DFT results

When the Mn-Al compound MnAl2 [P4/mmm] (on the lattice of MnGa2) is calculated with DFT (r2SCAN) (remark: without LO-TO splitting), the highest phonon wavenumber at q = 0 (without LO–TO splitting) is 375 cm^-1. We ran DFT (PBEsol) on Rb2VCl3F [Immm] (+2.4% uniaxial strain along [001], other dimensions held) (remark: not the ground state; without LO-TO splitting) and found that its highest phonon wavenumber at q = 0 (without LO–TO splitting) is 337 cm^-1. We ran DFT (PBEsol) on barium lanthanum telluride (BaLaTe2) [R-3m] (+1% biaxial strain in the (0001) plane) (remark: without LO-TO splitting) and found that its highest phonon wavenumber at q = 0 (without LO–TO splitting) is 137 cm^-1. When L12-ordered CoPt3 (+3% biaxial strain in the (001) plane) is calculated with PET-OMat-S (machine-learned potential) (remark: without LO-TO splitting), the highest phonon wavenumber at q = 0 (without LO–TO splitting) is 183 cm^-1. When cadmium tin sulfide (CdSnS2) [C2/m] (-1.2% biaxial strain in the (001) plane) is calculated with DFT (r2SCAN) (remark: without LO-TO splitting), the highest phonon wavenumber at q = 0 (without LO–TO splitting) is 250 cm^-1. When vanadium(III) fluoride [Pm-3m] is calculated with DFT (r2SCAN) (remark: without LO-TO splitting), the highest phonon wavenumber at q = 0 (without LO–TO splitting) is 545 cm^-1. We ran DFT (PBEsol) on Sn2GeSi [P-4m2] (remark: without LO-TO splitting) and found that its highest phonon wavenumber at q = 0 (without LO–TO splitting) is 329 cm^-1. When Br3F [Cmc21] (at 6 GPa) is calculated with rVV10 (remark: without LO-TO splitting), the highest phonon wavenumber at q = 0 (without LO–TO splitting) is 290 cm^-1. We ran r2SCAN+D3(BJ)-ATM on TlZnInI2Br4 [C2] (remark: without LO-TO splitting) and found that its highest phonon wavenumber at q = 0 (without LO–TO splitting) is 182 cm^-1. We ran vdW-DF on rubidium potassium iodide (RbK2I3) [P-3m1] (remark: without LO-TO splitting) and found that its highest phonon wavenumber at q = 0 (without LO–TO splitting) is 128 cm^-1. We ran PET-OMAD-S (machine-learned potential) on SrAgTeCl [P4/nmm] (remark: without LO-TO splitting) and found that its highest phonon wavenumber at q = 0 (without LO–TO splitting) is 228 cm^-1. When TiSnS3Se [Pm] (at 4 GPa) is calculated with r2SCAN+D3(BJ) (remark: without LO-TO splitting), the highest phonon wavenumber at q = 0 (without LO–TO splitting) is 362 cm^-1. We ran hybrid DFT (HSE06) on the Ti-Ta-Mo compound Ti2Ta5Mo [I4/mmm] (remark: without LO-TO splitting) and found that its highest phonon wavenumber at q = 0 (without LO–TO splitting) is 243 cm^-1. We ran SevenNet-0 (machine-learned potential) on Ag4I3Br [I-42m] (remark: without LO-TO splitting) and found that its highest phonon wavenumber at q = 0 (without LO–TO splitting) is 107 cm^-1. We ran PET-OMat-S (machine-learned potential) on lithium vanadium telluride (LiVTe2) [P63/mmc] (on the lattice of LiNbTe2) (remark: without LO-TO splitting) and found that its highest phonon wavenumber at q = 0 (without LO–TO splitting) is 252 cm^-1. We ran DFT (PBEsol) on Ba2Zn2SiSn [P-6m2] (remark: without LO-TO splitting) and found that its highest phonon wavenumber at q = 0 (without LO–TO splitting) is 230 cm^-1. When Zn6Te5S [Cm] (+2% biaxial strain in the (001) plane) is calculated with rVV10 (remark: without LO-TO splitting), the highest phonon wavenumber at q = 0 (without LO–TO splitting) is 238 cm^-1. When scandium lutetium indium sulfide (Sc6Lu2InS3) [C2/m] is calculated with MACE-MPA-0 (machine-learned potential) (remark: without LO-TO splitting), the highest phonon wavenumber at q = 0 (without LO–TO splitting) is 344 cm^-1. We ran MACE-MPA-0 (machine-learned potential) on BaLa2YRu [P4/mmm] (remark: without LO-TO splitting) and found that its highest phonon wavenumber at q = 0 (without LO–TO splitting) is 145 cm^-1. When Ga2NP [Pmn21] is calculated with DFT (r2SCAN) (remark: without LO-TO splitting), the highest phonon wavenumber at q = 0 (without LO–TO splitting) is 580 cm^-1. When chalcopyrite magnesium silicon nitride (+1.5% uniaxial strain along [110]) is calculated with DFT (PBEsol) (remark: without LO-TO splitting), the highest phonon wavenumber at q = 0 (without LO–TO splitting) is 863 cm^-1. Experimentally, unstrained MgSiN2 (wurtzite-derived orthorhombic, Pna21) has a highest zone-centre phonon of 1026 cm⁻¹ (powder, Raman). We ran SevenNet-l3i5 (machine-learned potential) on LiLaCoAl2 [P4/mmm] (remark: without LO-TO splitting) and found that its highest phonon wavenumber at q = 0 (without LO–TO splitting) is 488 cm^-1. When the Mg-Ir-Sn compound MgIr2Sn2 [P-3m1] is calculated with PET-OMat-S (machine-learned potential) (remark: without LO-TO splitting), the highest phonon wavenumber at q = 0 (without LO–TO splitting) is 285 cm^-1. We ran SevenNet-l3i5 (machine-learned potential) on rubidium gallium indium chloride (RbGaIn2Cl6) [R3] (on the lattice of RbScIn2Cl6) (remark: without LO-TO splitting) and found that its highest phonon wavenumber at q = 0 (without LO–TO splitting) is 246 cm^-1. We ran hybrid DFT (HSE06) on AgZn2InSe4 [I-42m] (-4.5% biaxial strain in the (001) plane) (remark: without LO-TO splitting) and found that its highest phonon wavenumber at q = 0 (without LO–TO splitting) is 231 cm^-1. We ran DFT (PBEsol) on pyrochlore cadmium pyroantimonate (remark: without LO-TO splitting) and found that its highest phonon wavenumber at q = 0 (without LO–TO splitting) is 797 cm^-1. When cesium strontium osmium oxide (Cs2SrOsO6) [Fm-3m] is calculated with SevenNet-l3i5+D3(BJ) (machine-learned potential) (remark: without LO-TO splitting), the highest phonon wavenumber at q = 0 (without LO–TO splitting) is 752 cm^-1. We ran PET-MAD-S 1.6 (machine-learned potential) on the La-Pt-Pd compound LaPt4Pd [F-43m] (remark: without LO-TO splitting) and found that its highest phonon wavenumber at q = 0 (without LO–TO splitting) is 232 cm^-1. We ran DFT (PBEsol) on scandium gallium aluminum nitride (Sc2GaAl2N5) [I-4m2] (remark: without LO-TO splitting) and found that its highest phonon wavenumber at q = 0 (without LO–TO splitting) is 749 cm^-1. We ran BEEF-vdW on the Ni-Li compound NiLi [Pm-3m] (remark: without LO-TO splitting) and found that its highest phonon wavenumber at q = 0 (without LO–TO splitting) is 441 cm^-1. When zirconium ditelluride [R-3m] (-1% biaxial strain in the (0001) plane) is calculated with rVV10 (remark: without LO-TO splitting), the highest phonon wavenumber at q = 0 (without LO–TO splitting) is 203 cm^-1. We ran MACE-MPA-0 (machine-learned potential) on ScNbO4 [C2/m] (+1.6% biaxial strain in the (001) plane) (remark: without LO-TO splitting) and found that its highest phonon wavenumber at q = 0 (without LO–TO splitting) is 836 cm^-1.